Simulation summary

| compound | symmetry | case | theory | average volume per atom [Å3/atom] | observed |
|---|---|---|---|---|---|
| alpha-B | R-3m, #166 | uniaxial [11-20] strain of +1.5% | MACE-MPA-0 (machine-learned potential) | 7.2 | unstrained B (R-3m): volume 7.32 Å³/atom (diffraction) |
| Hf3Se4Te2 | P3m1, #156 | - | optB88-vdW | 27.3 | - |
| Ba2SeTe | P4/mmm | - | PBEsol | 38.6 | - |
| Ga2AlSb3 | I-4m2 | +3.6% uniaxial strain along [100] | PBEsol | 29.3 | - |
| gamma-MoC | P-6m2, #187 | +2% biaxial strain parallel to (10-10) | PET-OMAD-S (machine-learned potential) | 10.4 | - |
| Zn5S4Te | P3m1, #156 | - | r²SCAN | 21.3 | - |
| NaAlAsH | P63mc, #186 | 6 GPa | PET-MAD-S 1.6 (machine-learned potential) | 16.3 | - |
| ZrRuAuZn | Pmmm, #47 | - | SG4 | 15.9 | - |
| Ta5Pt | P2/m, #10 | - | SG4 | 17.2 | - |
| CoNiGeSi3 | R3m, #160 | uniaxial [0001] strain of +0.8% | SevenNet-l3i5 (machine-learned potential) | 13.5 | - |
| Zn2C | P-3m1, #164 | - | LDA | 11.9 | - |
| TiPd3Zn2 | P4/mmm, #123 | - | r2SCAN+D3(BJ) | 14.1 | - |
| AlGa2NO7 | Cm | - | PBEsol | 11.1 | - |
| TlLaSTe | R3m, #160 | - | r²SCAN | 33.7 | - |
| MgHf2Ir | Fm-3m | - | AM05+SOC | 18.1 | - |
| PdPt2Te3Se3 | R3, #146 | - | optB88-vdW | 24.0 | - |
| RuPtO4 | Cmmm | - | r²SCAN | 10.7 | - |
| Ta2WGeSi5 | C2 | - | PET-OMat-S (machine-learned potential) | 14.6 | - |
| Ca2GaNbO6 | I4/m | - | MACE-MPA-0+D3(BJ) (machine-learned potential) | 11.8 | - |
| TiSnS2Se2 | Pm, #6 | 6 GPa | rVV10 | 20.9 | - |
| Nb2WMoC4 | Cm, #8 | - | HISS+SOC | 10.7 | - |
| KNaTl2I4 | P2/m, #10 | - | mBEEF | 43.2 | - |
| hexagonal Al4SiC4 | - | uniaxial [1-100] strain of +3% | PBEsol | 11.4 | unstrained Al4SiC4 (P63mc): volume 11.20 Å³/atom (298 K, diffraction) |
| Ba2Ga3Si | P6/mmm, #191 | - | PBEsol | 26.8 | - |
| BaAl2Ge2O8 | P-3, #147 | - | r²SCAN | 15.6 | BaAl2Ge2O8 (C2/c): volume 15.11 Å³/atom (diffraction) |
| CSi7 | I-42m, #121 | - | r²SCAN | 17.1 | - |
| TaTi5C3 | P31m, #157 | - | HSE06 | 13.1 | - |
| SiSn | R-3m, #166 | - | optPBE-vdW | 28.2 | - |
| Sc2GeSe | R-3m, #166 | - | rev-vdW-DF2 | 20.6 | - |
| NbAl3 | P4/mmm | - | r2SCAN+SOC | 16.5 | - |
| 211 MAX phase Ta2AlC | - | - | HSE06 | 14.2 | - |
| Ga2SSeTe | Cm, #8 | - | PET-OMat-S+D3(BJ) (machine-learned potential) | 25.7 | - |